orthorhombic CsZnScS3 in Cmcm, no. 63
functional: r²SCAN+rVV10, harmonic
lowest optical phonon at Γ (negative if imaginary) by r2SCAN: 47 cm⁻¹
highest phonon at Γ without the LO shift by r2SCAN: 349 cm⁻¹
lowest phonon among the waves that double the cell (negative if imaginary) by r2SCAN: 36 cm⁻¹
most imaginary phonon (negative, or 0 if there is none) by r2SCAN: 0 cm⁻¹
top of the phonon spectrum by r2SCAN: 367 cm⁻¹
mean phonon frequency by r2SCAN: 189 cm⁻¹

rhombohedral Ba3La(BO3)3 in R-3, no. 148
functional: r²SCAN, harmonic
lowest optical phonon at Γ (negative if imaginary) by r2SCAN: 43 cm⁻¹
highest phonon at Γ without the LO shift by r2SCAN: 1283 cm⁻¹
lowest phonon among the waves that double the cell (negative if imaginary) by r2SCAN: 37 cm⁻¹
most imaginary phonon (negative, or 0 if there is none) by r2SCAN: 0 cm⁻¹
top of the phonon spectrum by r2SCAN: 1323 cm⁻¹
mean phonon frequency by r2SCAN: 433 cm⁻¹

orthorhombic BeScAlTiO6 in Pna2_1, no. 33
functional: r²SCAN, harmonic
lowest optical phonon at Γ (negative if imaginary) by r2SCAN: 134 cm⁻¹
highest phonon at Γ without the LO shift by r2SCAN: 863 cm⁻¹
lowest phonon among the waves that double the cell (negative if imaginary) by r2SCAN: 82 cm⁻¹
most imaginary phonon (negative, or 0 if there is none) by r2SCAN: 0 cm⁻¹
top of the phonon spectrum by r2SCAN: 961 cm⁻¹
mean phonon frequency by r2SCAN: 457 cm⁻¹

tetragonal GaAlO3 in I-4m2, no. 119
functional: r²SCAN, harmonic
lowest optical phonon at Γ (negative if imaginary) by r2SCAN: 115 cm⁻¹
highest phonon at Γ without the LO shift by r2SCAN: 778 cm⁻¹
lowest phonon among the waves that double the cell (negative if imaginary) by r2SCAN: -36 cm⁻¹
most imaginary phonon (negative, or 0 if there is none) by r2SCAN: -37 cm⁻¹
top of the phonon spectrum by r2SCAN: 907 cm⁻¹

PaOs2 in C2221
functional: r²SCAN, harmonic
lowest optical phonon at Γ (negative if imaginary) by r2SCAN: 20 cm⁻¹
highest phonon at Γ without the LO shift by r2SCAN: 224 cm⁻¹
lowest phonon among the waves that double the cell (negative if imaginary) by r2SCAN: 12 cm⁻¹
most imaginary phonon (negative, or 0 if there is none) by r2SCAN: 0 cm⁻¹
top of the phonon spectrum by r2SCAN: 224 cm⁻¹
mean phonon frequency by r2SCAN: 107 cm⁻¹

tetragonal AcZnAsO in P4/nmm, no. 129
functional: r²SCAN, harmonic
lowest optical phonon at Γ (negative if imaginary) by r2SCAN: 57 cm⁻¹
highest phonon at Γ without the LO shift by r2SCAN: 423 cm⁻¹
lowest phonon among the waves that double the cell (negative if imaginary) by r2SCAN: 29 cm⁻¹
most imaginary phonon (negative, or 0 if there is none) by r2SCAN: 0 cm⁻¹
top of the phonon spectrum by r2SCAN: 519 cm⁻¹
mean phonon frequency by r2SCAN: 184 cm⁻¹

rhombohedral MgAl3 in R-3m, no. 166
functional: r²SCAN, harmonic
lowest optical phonon at Γ (negative if imaginary) by r2SCAN: 118 cm⁻¹
highest phonon at Γ without the LO shift by r2SCAN: 326 cm⁻¹
lowest phonon among the waves that double the cell (negative if imaginary) by r2SCAN: 60 cm⁻¹
most imaginary phonon (negative, or 0 if there is none) by r2SCAN: 0 cm⁻¹
top of the phonon spectrum by r2SCAN: 354 cm⁻¹
mean phonon frequency by r2SCAN: 211 cm⁻¹

orthorhombic Sc3Se4 in Cmmm, no. 65
functional: r²SCAN, harmonic
lowest optical phonon at Γ (negative if imaginary) by r2SCAN: 99 cm⁻¹
highest phonon at Γ without the LO shift by r2SCAN: 295 cm⁻¹
lowest phonon among the waves that double the cell (negative if imaginary) by r2SCAN: 57 cm⁻¹
most imaginary phonon (negative, or 0 if there is none) by r2SCAN: 0 cm⁻¹
top of the phonon spectrum by r2SCAN: 295 cm⁻¹
mean phonon frequency by r2SCAN: 167 cm⁻¹

orthorhombic InSbS in Pnma, no. 62
functional: r²SCAN+rVV10, harmonic
lowest optical phonon at Γ (negative if imaginary) by r2SCAN: 7 cm⁻¹
highest phonon at Γ without the LO shift by r2SCAN: 276 cm⁻¹
lowest phonon among the waves that double the cell (negative if imaginary) by r2SCAN: 8 cm⁻¹
most imaginary phonon (negative, or 0 if there is none) by r2SCAN: 0 cm⁻¹
top of the phonon spectrum by r2SCAN: 300 cm⁻¹
mean phonon frequency by r2SCAN: 151 cm⁻¹

cubic SiC in Pm-3n, no. 223
functional: r²SCAN, harmonic
lowest optical phonon at Γ (negative if imaginary) by r2SCAN: 270 cm⁻¹
highest phonon at Γ without the LO shift by r2SCAN: 1049 cm⁻¹
lowest phonon among the waves that double the cell (negative if imaginary) by r2SCAN: 154 cm⁻¹
most imaginary phonon (negative, or 0 if there is none) by r2SCAN: 0 cm⁻¹
top of the phonon spectrum by r2SCAN: 1049 cm⁻¹
mean phonon frequency by r2SCAN: 580 cm⁻¹
measured: SiC (3-layer polytype, F-43m): highest zone-centre phonon 795 cm⁻¹ (Raman)

tetragonal Ta3Tc in P4/mmm, no. 123, element: Tc
functional: r²SCAN, harmonic
lowest optical phonon at Γ (negative if imaginary) by r2SCAN: 121 cm⁻¹
highest phonon at Γ without the LO shift by r2SCAN: 230 cm⁻¹
lowest phonon among the waves that double the cell (negative if imaginary) by r2SCAN: 59 cm⁻¹
most imaginary phonon (negative, or 0 if there is none) by r2SCAN: 0 cm⁻¹
top of the phonon spectrum by r2SCAN: 243 cm⁻¹
mean phonon frequency by r2SCAN: 158 cm⁻¹

tetragonal Tl3PbZrTe4I in P4_1, no. 76
functional: r²SCAN+rVV10, harmonic
lowest optical phonon at Γ (negative if imaginary) by r2SCAN: 9 cm⁻¹
highest phonon at Γ without the LO shift by r2SCAN: 167 cm⁻¹
lowest phonon among the waves that double the cell (negative if imaginary) by r2SCAN: 12 cm⁻¹
most imaginary phonon (negative, or 0 if there is none) by r2SCAN: 0 cm⁻¹
top of the phonon spectrum by r2SCAN: 181 cm⁻¹
mean phonon frequency by r2SCAN: 74 cm⁻¹

trigonal HfZrO in P31m, no. 157
functional: r²SCAN, harmonic
lowest optical phonon at Γ (negative if imaginary) by r2SCAN: 115 cm⁻¹
highest phonon at Γ without the LO shift by r2SCAN: 450 cm⁻¹
lowest phonon among the waves that double the cell (negative if imaginary) by r2SCAN: 79 cm⁻¹
most imaginary phonon (negative, or 0 if there is none) by r2SCAN: 0 cm⁻¹
top of the phonon spectrum by r2SCAN: 456 cm⁻¹
mean phonon frequency by r2SCAN: 240 cm⁻¹

rhombohedral Pt16Sn16S15 in R3, no. 146
functional: r²SCAN, harmonic
lowest optical phonon at Γ (negative if imaginary) by r2SCAN: 59 cm⁻¹
highest phonon at Γ without the LO shift by r2SCAN: 318 cm⁻¹
lowest phonon among the waves that double the cell (negative if imaginary) by r2SCAN: 51 cm⁻¹
most imaginary phonon (negative, or 0 if there is none) by r2SCAN: 0 cm⁻¹
top of the phonon spectrum by r2SCAN: 321 cm⁻¹
mean phonon frequency by r2SCAN: 181 cm⁻¹

DyCoO3 in R-3c
functional: r²SCAN, harmonic
lowest optical phonon at Γ (negative if imaginary) by r2SCAN: 60 cm⁻¹
highest phonon at Γ without the LO shift by r2SCAN: 713 cm⁻¹
lowest phonon among the waves that double the cell (negative if imaginary) by r2SCAN: 44 cm⁻¹
most imaginary phonon (negative, or 0 if there is none) by r2SCAN: -17 cm⁻¹
top of the phonon spectrum by r2SCAN: 715 cm⁻¹

LaTiN2 in P4/nmm
functional: r²SCAN, harmonic
lowest optical phonon at Γ (negative if imaginary) by r2SCAN: 104 cm⁻¹
highest phonon at Γ without the LO shift by r2SCAN: 655 cm⁻¹
lowest phonon among the waves that double the cell (negative if imaginary) by r2SCAN: -21 cm⁻¹
most imaginary phonon (negative, or 0 if there is none) by r2SCAN: -81 cm⁻¹
top of the phonon spectrum by r2SCAN: 746 cm⁻¹